How well do first-principles methods describe C6H13NO4 (P2/c)?

Volume. Calculations give 8.66 Å³/atom with r²SCAN+rVV10. In the lab it is 9.75 Å³/atom (298 K, diffraction).